First-principles data

r2SCAN run on tetragonal Ba3Nb2Mo2O13 [I4/mmm] finished: volume = 13.9 Å³/atom
r2SCAN+rVV10 run on trigonal Hg3SbAsS3 [P3] finished: volume = 26.0 Å³/atom; vs experiment: Hg3SbAsS3 (P21/c): volume 24.74 Å³/atom (diffraction)
r2SCAN run on SmFeN2 [P3121] finished: volume = 13.9 Å³/atom
r2SCAN run on trigonal Ag2AuIn4Sn2 [P-3m1] finished: volume = 24.4 Å³/atom